First-principles data

PtNiCu2Al4 in Pmmm (+1% biaxial strain in the (001) plane) was studied in MACE-MPA-0 (machine-learned potential) (remark: doubtful: it relaxed to a cell whose proportions differ from the given one's by over 8%), where its cell volume per atom equals 13.4 Å^3/atom.

Within PET-OMat-S (machine-learned potential), In2AlAsSb2 in P3m1 (+3% biaxial strain in the (0001) plane, other dimensions held) is found to have a strain energy Es of 17.82 meV per atom and an average in-plane normal stress (+ tensile, − compressive) of 2.779 GPa.

Within PBE+D3(BJ), CaCdZn in Ima2, No. 46 (+3% biaxial strain parallel to (001)) is found to have a N(E) within ~0.2 eV of EF of 0.607 states/eV per atom.

TaW3 in Ama2 was studied in EAM (force field), where its cell volume per atom equals 17.1 Å^3/atom.

La2AlRuO6 in P4/mmm (at 1.5 GPa) was studied in DFT-LDA, where its N(E) within ~0.2 eV of EF equals 0.344 states/eV per atom.

Within DFT (PBEsol), corundum-type Ti2O3 in R-3c (-0.5% biaxial strain in the (10-10) plane) is found to have a cell volume per atom of 10.1 Å^3/atom. In experiments on unstrained Ti2O3 (R-3c), the volume is 10.53 Å³/atom (diffraction).

Within LDA+SOC, Cr2In in I4/mmm (+5.4% shear strain between [100] and [001]) is found to have a N(E) within ~0.2 eV of EF of 0.947 states/eV per atom and an average band velocity magnitude at EF of 2.654 10⁵ m/s.

molybdenum phosphide in P-6m2, No. 187 (-1.6% biaxial strain parallel to (0001)) was studied in DFT-LDA, where its cell volume per atom equals 13.7 Å^3/atom. Experiment gives unstrained MoP (P-6m2) a volume of 14.35 Å³/atom (diffraction).